ordered GaSe$_{0.5}$S$_{0.5}$, atomically thin sheet | r2SCAN meta-GGA | electron affinity 3.6 eV
PtS$_{2}$ [P$\bar{3}$m1], atomically thin sheet, 3 layers | optB88-vdW | electron affinity 4.9 eV
SrCdF4 [R-3m], (11-20) surface, 5.9 Å film | HSE06@PBE | electron affinity 2.2 eV
GeO$_{2}$(110) [C222$_{1}$], 13.2 Å film | DFT (PBEsol) | electron affinity 6.3 eV
GaBP2 [R3m], (11-20) surface, 7.0 Å film | HSE06@PBE | electron affinity 4.3 eV
InSe [R3m], sheet, 2 layers | r2SCAN meta-GGA | electron affinity 4.4 eV; vs experimental value: InSe (layered, R3m): electron affinity 4.45 eV (few layers)
Sr$_{2}$ZrSnO$_{6}$(100) [P4/mbm], 5.8 Å film | rev-vdW-DF2 | electron affinity 3.1 eV
Bi$_{2}$O$_{2}$S(101) [I4/mmm], 3.6 Å film | DFT (PBEsol) | electron affinity 3.4 eV
Al3PAs2 [P3m1], (11-20) surface, 6.0 Å film | DFT (PBE) | electron affinity 5.1 eV
AlAsN2O [Cc], (010) surface, 8.7 Å film | DFT (PBEsol) | electron affinity 4.3 eV
GaBN2 [P3m1], (11-20) surface, 4.3 Å film | DFT (PBEsol) | electron affinity 3.8 eV
ordered KCl$_{0.5}$Br$_{0.5}$(11$\bar{2}$0) [R$\bar{3}$m], 9.0 Å film | DFT (PBEsol) | electron affinity 1.6 eV
zinc-blende HgSe(110), 4.3 Å film | r2SCAN meta-GGA | electron affinity 4.2 eV
InP, (110)-oriented film, about 8 Å thick, with As for the outermost P | DFT (PBEsol) | electron affinity 3.8 eV
3R-MoS2 [R3m], sheet, 1 layer | DFT (PBE) | electron affinity 4.2 eV; vs experimental value: MoS2 (P63/mmc): electron affinity 4 eV
CaZnO$_{2}$(11$\bar{2}$0) [R$\bar{3}$m], 8.0 Å film | HSE03 | electron affinity 2.1 eV